Simulation summary

formula  symmetry  system  functional  remark  net magnetic moment μ [μB per atom]  lab value
NdMnO3  Pm-3m  -  PBEsol  not the ground state  0.00  -
MnAs  No. 62  (001) plane strained biaxially by -1%  PBEsol  -  0.79  unstrained MnAs (NiAs type, P63/mmc): saturation moment per atom 1.7 μB (extrapolated to 0 K, magnetization)
Co2RuAl  No. 225  using the Co2FeAl cell parameters  LAK  -  1.19  -
Gd2O3  No. 164  using the La2O3 cell parameters  r2SCAN+rVV10  -  2.80  -
VPtS4  No. 10  6 GPa  TPSS  -  0.19  -
Co  No. 225  -  rSCAN  -  1.83  saturation moment per atom 1.745 μB (cubic, 0 K, absolute saturation)
Cr2SbTe  No. 187  -  r²SCAN  -  1.75  -
Zr6MnTe2  No. 189  -  PBE  -  0.16  -
ordered FeSn0.5Si0.5  No. 187  9 GPa  PBEsol  -  0.53  -
MgMn3O7  R-3  -  r²SCAN  -  0.82  -
Pb2RuTaO6  No. 225  4 GPa  r²SCAN  -  0.10  -
LaMnPS  No. 129  -  PBEsol  -  0.42  -
PtFeCo3Ni3  P4mm  -1.5% biaxial strain in the (001) plane, other dimensions held  PBE  -  1.24  -
CoFe  Imma  started as C2/m  PBE  -  2.20  CoFe (CsCl type (B2), Pm-3m): saturation moment per atom 2.35 μB (atomically ordered)
Th2MnN3  C2/m  -  TPSS  -  0.00  -
CdCr2Se4 spinel  -  uniaxial strain ∥ [111]: +2%  HSE06  -  0.86  CdCr2Se4 (Fd-3m): net moment 0.857 μB/atom (at a low temperature, by SQUID magnetometry, on a polycrystal)